DFT results

Q: What does MACE-MPA-0+D3(BJ) (machine-learned potential) give for Cs2 Na1 O9 Ta3 (P-3m1)?
A: The lowest zone-centre optic mode frequency (negative when imaginary) is -154.7 1/cm.

Q: What does PBEsol give for Ti2PdNi3Al2 (P-4m2) (+4.5% shear strain between [001] and [100]) (remark: without LO-TO splitting)?
A: The highest optical phonon frequency at Γ is 362 1/cm.

Q: What does r²SCAN give for Au1 In3 (Pmm2)?
A: The calculated band gap is 0.00 eV.

Measurements on unstrained Ca1 Co1 O1 S1 (P63mc) find an ordered moment of 2.72 μB (for Co, 8 K, neutron powder diffraction).
Q: What does HSE06 give for Ca1 Co1 O1 S1 (Cmc21) (+4.5% shear strain between [010] and [100])?
A: The max. Γ phonon freq. (computed cell) is 654.4 1/cm, the largest local magnetic moment (spin contribution) is 2.443 μB, the strain energy per atom is 4.137 meV per atom and the τ is 1.714 GPa.

Task: estimate the r²SCAN result for Br1 Cl1 Sr1 (F-43m).
Answer: incompressibility 34 GPa

Q: What does MACE-MPA-0 (machine-learned potential) give for Ca2 Ga1 O6 Pt1 (R-3) (at 8 GPa)?
A: The lowest zone-centre optic mode frequency (negative when imaginary) is -53.86 1/cm.

Task: estimate the DD-PBE0 result for Na2InSbI6 (R3).
Answer: calculated band gap 2.22 eV

Task: estimate the r2SCAN-L result for Al4 La1 Ni2 Sc1 (Amm2) (remark: doubtful: it includes the strain energy of another functional's geometry).
Answer: formation energy -0.58 eV atom⁻¹

Task: estimate the PBEsol result for Ge1 Li2 Te4 Zn1 (I-4) (remark: doubtful).
Answer: relative permittivity εr (electronic contribution, averaged over directions) 8.250 and direction-averaged n(0) 2.872

Q: What does PBEsol give for Ba3 Lu4 O9 (R3) (-2.4% biaxial strain in the (10-10) plane)?
A: The mean in-plane normal stress in the tension-positive convention is -5.514 GPa.

Task: estimate the PBEsol result for C1 Ge2 Si5 (P3m1).
Answer: atomic volume 18.3 Å³ per atom

Task: estimate the HSE06 result for PtPd2 (P-3m1) (+1% biaxial strain in the (0001) plane).
Answer: DOS within ~0.2 eV of EF 1.246 states/eV per atom, mean magnitude of the group velocity on the Fermi surface 3.943 10⁵ m/s, strain energy per atom 1.864 meV per atom and mean in-plane normal stress in the tension-positive convention 2.420 GPa

Task: estimate the MACE-MPA-0 (machine-learned potential) result for Mn1 Sn2 Te4 (C2/m).
Answer: formation energy -0.22 eV atom⁻¹

Q: What does PBEsol give for Nb1 Ni1 Sn1 (F-43m)?
A: The lowest zone-centre optic mode frequency (negative when imaginary) is 194.8 1/cm.

Task: estimate the r2SCAN0+SOC result for arsenic trifluoride (Pna21) (at 1.5 GPa).
Answer: calculated minimum direct band gap 7.821 eV

Q: What does PBEsol give for Hf2CrAuC (P4/mmm) (at 4 GPa)?
A: The DOS within ~0.2 eV of EF is 0.668 states/eV per atom.

Measurements on LiZnP (F-43m) find a volume of 16.08 Å³/atom (diffraction).
Task: estimate the r²SCAN result for lithium zinc phosphide (F-43m).
Answer: atomic volume 15.5 Å³ per atom

Q: What does PBEsol give for Pb3 S3 Te1 Zn1 (R3m)?
A: The static relative permittivity is 27.3.

Task: estimate the PBEsol+DMFT result for ordered Sr0.5Ca0.5NbNO2 (I4mm).
Answer: largest lasting magnetic moment of any d shell in the paramagnetic regime 0.036 μB and maximum short-time (τ = 0) d-shell moment 1.453 μB

Task: estimate the r²SCAN result for Cd1 Cu1 Ga1 S3 (Cm) (-1.5% biaxial strain in the (001) plane).
Answer: lowest zone-centre optic mode frequency (negative when imaginary) 55.91 1/cm

Q: What does PBEsol+D3(BJ) give for ordered Mg0.5Zn0.5S0.75Te0.25 (R3m) (+0.75% biaxial strain in the (0001) plane)?
A: The strain energy per atom is 0.844 meV per atom and the mean in-plane normal stress in the tension-positive convention is 0.834 GPa.

Q: What does r2SCAN+SOC give for Nb4 Si4 Ta1 Ti3 (C2/m)?
A: The formation energy is -0.63 eV atom⁻¹.

Task: estimate the LDA result for Ge3Si3C2 (Pmm2) (at 3 GPa).
Answer: calculated band gap 0.00 eV

Experimentally, BiFeO3 (perovskite) has a saturation moment per atom of 0.01 μB (in a saturating field, 5 K, weak ferromagnetism of canted antiferromagnet, epitaxial film, SQUID magnetometry).
Q: What does vdW-DF-cx give for bismuth ferrite (R-3c)?
A: The total magnetic moment per atom is 0.62 μ_B/atom.

Q: What does r2SCAN0 give for Cu2 Ge1 S2 Se1 Te1 Zn1 (Cm)?
A: The calculated band gap is 1.90 eV.

Q: What does HSE06 give for Ca5Bi2O2 (P4/mmm)?
A: The density is 4.963 g/cm^3, the average nearest-neighbor distance ⟨dNN⟩ is 2.559 Å, the a is 4.784 Å, the c-axis length is 9.509 Å and the mean interatomic distance between calcium and its 2 nearest neighbouring atoms is 2.388 Å.

Task: estimate the HSE06 result for Cu1 In1 (C2/m).
Answer: DOS within ~0.2 eV of EF 0.217 states/eV per atom and mean magnitude of the group velocity on the Fermi surface 11.92 10⁵ m/s

Task: estimate the PET-OMat-S (machine-learned potential) result for ordered V2Ir3Al0.5In0.5 (I4/mmm).
Answer: formation energy -0.47 eV atom⁻¹

Task: estimate the PBEsol result for Be1 Te4 Zn3 (I-42m) (remark: without LO-TO splitting).
Answer: highest optical phonon frequency at Γ 447 1/cm

Q: What does HSE06 give for Mg1 N2 Ti1 (I41/amd)?
A: The calculated band gap is 0.76 eV.

Q: What does PET-MAD-S 1.6 (machine-learned potential) give for C1 Ge1 Si6 (P3m1) (+1.5% biaxial strain in the (0001) plane) (remark: without LO-TO splitting)?
A: The highest optical phonon frequency at Γ is 661 1/cm.

Task: estimate the PBEsol result for Mg1 Na2 Se4 Zr1 (P2/m) (-0.5% biaxial strain in the (010) plane) (remark: doubtful).
Answer: relative permittivity εr (electronic contribution, averaged over directions) 8.120 and direction-averaged n(0) 2.849